Crystal  Symmetry  System  observed  Method  Remark  Result
hexagonal tantalum vanadium carbide (TaV2C)  #194  -  -  PBEsol  -  volume per atom 12.5 Å3/atom
monoclinic lutetium scandium hafnium carbide (LuSc3Hf2C4)  #5  -  -  r2SCAN  -  formation energy per atom -0.73 eV atom⁻¹
tetragonal Rb2PbF2Cl2  #139  -  -  PBEsol  -  lowest zone-centre optic mode frequency (negative when imaginary) -50.77 cm^-1; mean high-frequency relative permittivity 2.887; directionally averaged long-wavelength refractive index 1.699; double refraction (ne − no) 0.088
monoclinic Ta3Nb3As3Sb2P  #5  biaxially strained by -2.25% in the (001) plane  -  r2SCAN  without LO-TO splitting  maximum zone-center phonon frequency (no LO-TO splitting) 348 cm^-1
tetragonal LaVO4 (lanthanum orthovanadate)  #88  input structure in space group I41/a  LaVO4 (monoclinic monazite, P21/c): band gap 3.5 eV (powder)  HSE03  -  calculated energy band gap 4.35 eV
rhombohedral platinum telluride (PtTe)  #160  -  -  RPA@r²SCAN  -  formation energy per atom -0.25 eV atom⁻¹
cubic KRbNaInF6  #216  -  -  HSE06  -  lattice parameter along the a axis 8.689 Å; D_calc 3.811 g cm⁻³; average nearest-neighbor distance ⟨dNN⟩ 2.293 Å
Rb2TeS2  Cmc21  +1% biaxial strain in the (001) plane  -  r2SCAN  without LO-TO splitting  maximum zone-center phonon frequency (no LO-TO splitting) 340 cm^-1
trigonal GaAl3N3As  #156  biaxially strained by -2.4% in the (0001) plane  -  r2SCAN  -  lattice parameter along the a axis 3.232 Å; D_calc 4.329 g cm⁻³; average nearest-neighbor distance ⟨dNN⟩ 1.967 Å; shortest N nearest-neighbour distance 1.890 Å; maximum first-shell bond length around nitrogen 1.982 Å
monoclinic NiTa2O6 (nickel tantalate)  #12  -  NiTa2O6 (P42/mnm): volume 11.33 Å³/atom (diffraction)  r2SCAN  -  volume per atom 12.0 Å3/atom
trigonal barium titanium manganese selenide (Ba2TiMnSe6)  #164  biaxially strained by +1.5% in the (0001) plane  -  r2SCAN  not the ground state  magnetic moment 0.30 μB per atom
tetragonal VAgZn2 intermetallic  #123  -  -  r2SCAN  -  volume per atom 14.5 Å3/atom
C15 TiCo2  -  -  -  r2SCAN  -  calculated energy band gap 0.00 eV
rhombohedral Ga5PN3Sb  #160  -  -  r2SCAN  -  formation energy per atom -0.22 eV atom⁻¹
Cu2HgSnTe4  I-42m  +1.5% biaxial strain in the (001) plane  -  r2SCAN  without LO-TO splitting  maximum zone-center phonon frequency (no LO-TO splitting) 183 cm^-1
tetragonal Mg2SiGeSb4  #82  -  -  SG4  -  lowest zone-centre optic mode frequency (negative when imaginary) 32.98 cm^-1
monoclinic BeHgZn3S3Te2  #8  -  -  PBEsol  -  calculated lowest direct bandgap 0.635 eV
PbGe3Si  Imm2  -3% uniaxial strain along [010]  -  r2SCAN  -  electronic DOS in a window of about ±0.2 eV centered on the Fermi energy 0.082 states/eV per atom; ΔE vs. the undeformed cell 6.938 meV/atom; stress along the uniaxial loading direction (positive for tension) -2.881 GPa
orthorhombic barium aluminum indium oxide (Ba2AlInO5)  #42  -  Ba2AlInO5 (P63/mmc): volume 15.78 Å³/atom (diffraction)  PBEsol+D3  -  volume per atom 15.3 Å3/atom
Heusler TaCo2Al  -  biaxially strained by -2.25% in the (001) plane  -  LDA  doubtful  ΔE vs. the undeformed cell 2.500 meV/atom; ⟨σ∥⟩ (tension positive) -1.846 GPa
monoclinic cesium potassium cadmium oxide (CsKCdO2)  #12  -  -  N12  -  calculated energy band gap 0.96 eV
rhombohedral Ti3Te2Se  #155  -  -  HSE06  -  isotropic shear modulus μ (Hill approximation) 71.90 GPa; isotropic Young's modulus in the Voigt–Reuss–Hill (VRH) scheme 177.0 GPa; elastic constant C11 162.4 GPa; elastic constant C12 64.27 GPa; elastic constant C13 76.15 GPa; elastic constant C33 251.1 GPa
orthorhombic SrInAlTeSe3  #39  -  -  HISS  -  calculated energy band gap 2.46 eV
MgZn2Te3  P-3m1  -  -  MACE-MPA-0 (machine-learned potential)  -  volume per atom 24.8 Å3/atom